Calculated properties

* tetragonal FePdOTe (P4/nmm): N12-SX maximum site-projected spin moment 3.355 μ_B
* rhombohedral VSrF6 (R-3m), (11-20) biaxial strain, ε = +1%: DFT-HSE06 maximum site-projected spin moment 0.828 μ_B, strain energy Es -1.386 meV/atom, half-trace of the in-plane stress tensor (compression negative) -0.177 GPa
* monoclinic wolframite-type WCuO4, (010)-plane biaxial strain: +3%, cell clamped out of plane: DFT-HSE06 (remark: not the ground state) maximum site-projected spin moment 0.792 μ_B; vs experiment: unstrained WCuO4 (triclinic cuproscheelite, P-1): ordered moment 0.67 μB (for Cu)
* rhombohedral GdKTe2 (R-3m), +1.6% [0001] uniaxial strain: DFT (LDA) maximum site-projected spin moment 6.902 μ_B
* cubic In2Ti6ON (Fm-3m): HSEsol maximum site-projected spin moment 0.766 μ_B
* PuCl3 (P63/m): DFT-HSE06 maximum site-projected spin moment 4.780 μ_B
* rhombohedral MoRbF6 (R-3): HSE03 maximum site-projected spin moment 0.613 μ_B
* rhombohedral MnCaF6 (R-3m): DFT-PBEsol maximum site-projected spin moment 2.476 μ_B
* monoclinic CuHgCdMgO4 (Cm): DFT-HSE06 maximum site-projected spin moment 0.741 μ_B
* rhombohedral HfFe2CaO6 (R3): PBEsol+SOC (remark: not the ground state) maximum site-projected spin moment 3.766 μ_B, largest absolute orbital contribution to an atom's magnetic moment 0.047 μ_B
* stannite SnCoCu2Se4: DFT-HSE06 maximum site-projected spin moment 2.410 μ_B
* trigonal Mn2SrAs2 (P-3m1): DFT-HSE06 (remark: not the ground state; doubtful: it relaxed to a cell whose proportions differ from the given one's by over 8%) maximum site-projected spin moment 4.605 μ_B; vs experiment: Mn2SrAs2 (trigonal CaAl2Si2-type, P-3m1): ordered moment 3.6 μB (for Mn, neutron diffraction)
* FeAuF6 (R-3), -0.8% biaxial strain in the (10-10) plane: r2SCAN+rVV10 maximum site-projected spin moment 4.005 μ_B, strain energy Es 0.362 meV/atom, half-trace of the in-plane stress tensor (compression negative) -0.566 GPa
* BaNiZnF6 (P312): DFT-HSE06 maximum site-projected spin moment 1.800 μ_B
* rhombohedral NiPdBr6 (R-3): DFT-r2SCAN (remark: not the ground state) maximum site-projected spin moment 1.422 μ_B
* monoclinic Na2KGd3S6 (C2/m): v2-sregTM maximum site-projected spin moment 6.793 μ_B